When Bi₃Ga₅P₂ in Imm2 (under biaxial strain of -1.5% in the (100) plane) is calculated with WC (remark: doubtful: the k-mesh, or the interpolation on it, may be too coarse), the mean density of states in a window of roughly ±0.2 eV centred on E_F is 0.068 states/eV per atom.

We ran DFT (PBE) on Cs₂Na₂O₅Sb₂ in Cm (under biaxial strain of +1% in the (010) plane) and found that its V/N is 26.3 A^3/atom.

When Nb5C2N3 in R-3m (at 4 GPa) is calculated with DFT (PBEsol), the volume strain ε_V is -1.211 %.

We ran r²SCAN+rVV10 on BN₂Sb in P-6m2 and found that its mean density of states in a window of roughly ±0.2 eV centred on E_F is 0.435 states/eV per atom and its average v_F is 4.312 10⁵ m/s.

When Cu2O in Pn-3m (-1.2% biaxial strain in the (111) plane) is calculated with optB88-vdW, the V/N is 13.3 A^3/atom. Experimentally, unstrained Cu2O (Pn-3m) has a volume of 12.97 Å³/atom (diffraction).

We ran PET-MAD-S 1.6 (machine-learned potential) on NNi₄ in P-43m (under biaxial strain of +1% in the (001) plane) and found that its energy difference ΔE with respect to the unstrained lattice is 0.351 meV/atom and its average in-plane normal stress (+ tensile, − compressive) is 0.536 GPa.

When CoCuPd in P-3m1 is calculated with DFT (PBE), the mean density of states in a window of roughly ±0.2 eV centred on E_F is 0.918 states/eV per atom, the degree of spin polarisation around E_F is -61.52 % and the largest local magnetic moment (spin contribution) is 1.769 Bohr magnetons.

When As₃Ga₄P in I-42m (under biaxial strain of -4.5% in the (001) plane) is calculated with TASK, the orientationally averaged effective hole mass (harmonic average) is 0.177 m₀.

We ran DFT (PBEsol) on HfZr2CN2 in P-3m1 and found that its V/N is 12.0 A^3/atom.

We ran DFT (PBEsol) on CHfNNb in P4/mmm (keeping the TiNbCN lattice) and found that its C13 is 153.5 GPa, its C33 is 1027 GPa, its C44 is 183.0 GPa, its Poisson's ratio ν_H in the Hill approximation is 0.259, its polycrystalline P-wave velocity is 8.020 km s⁻¹ and its shear sound speed (polycrystalline) is 4.571 km s⁻¹.

When C₂HfSi in P3m1 is calculated with PET-OMat-S (machine-learned potential), the B_0 is 164 GPa.

When CaCu5-type Co₅Y (-1.5% (10-10) biaxial strain, out-of-plane dimension fixed) is calculated with DFT (PBE), the nearest-neighbor distance averaged over all atoms is 2.465 angstrom, the shortest Y–neighbor distance in the first coordination shell is 2.810 angstrom and the d_max from Y to its first coordination shell is 3.124 angstrom.

When wurtzite MgO in P6₃mc (ε_[11-20] = +1.6%, uniaxial) is calculated with HSE06@PBE, the calculated direct band gap is 4.945 eV. When unstrained MgO (Fm-3m) is measured, the band gap is 7.83 eV.

When wurtzite OZn is calculated with PBE+D3(BJ), the V/N is 12.1 A^3/atom. When it is measured, the volume is 11.90 Å³/atom (293 K, diffraction).

We ran PET-OMAD-S (machine-learned potential) on Mg2GaVP4 in I-4 (-1% biaxial strain in the (100) plane) and found that its V/N is 21.7 A^3/atom.

We ran PBE+D3 on Cl₄CuZn in P-4m2 and found that its mean density of states in a window of roughly ±0.2 eV centred on E_F is 0.581 states/eV per atom, its degree of spin polarisation around E_F is -58.79 % and its largest local magnetic moment (spin contribution) is 0.497 Bohr magnetons.

When GeSi2N4 in Cc is calculated with PBE+D3, the calculated band-gap energy is 3.22 eV.

We ran PET-OMat-S (machine-learned potential) on Si₇Sn in P3m1 and found that its V/N is 22.1 A^3/atom.

We ran r²SCAN+rVV10 on IPSb₂ in P3m1 (at p = 6 GPa) and found that its mean density of states in a window of roughly ±0.4 eV centred on E_F is 0.363 states/eV per atom.

When H₂O₃PRbTe in Cm is calculated with MACE-MPA-0 (machine-learned potential) (remark: without LO-TO splitting), the maximum zone-center phonon frequency (no LO-TO splitting) is 2753 cm-1.

When CrP in P63/mmc is calculated with DFT (r2SCAN) (remark: doubtful: a missing or small moment may come from starting with too little spin, or none), the V/N is 12.2 A^3/atom. As measured, CrP (Pnma) has a volume of 12.47 Å³/atom (diffraction).

When Cu3Au-type TiZn₃ is calculated with DFT (PBEsol), the V/N is 14.3 A^3/atom. Experimentally, it has a volume of 15.20 Å³/atom (diffraction).

When Cl₆CsRbS in P4₂/mmc is calculated with DFT (PBEsol), the E_form is -1.13 eV atom⁻¹.

We ran DFT (PBE) on SrCd2As2 in P-3m1 and found that its theoretical density is 5.781 g cm⁻³, its nearest-neighbor distance averaged over all atoms is 2.848 angstrom, its cell length a is 4.523 angstrom, its c is 7.495 angstrom and its mean bond length between the Sr site and its 6 nearest neighbours is 3.212 angstrom. Measurements on it find a = 4.46, c = 7.42 Å.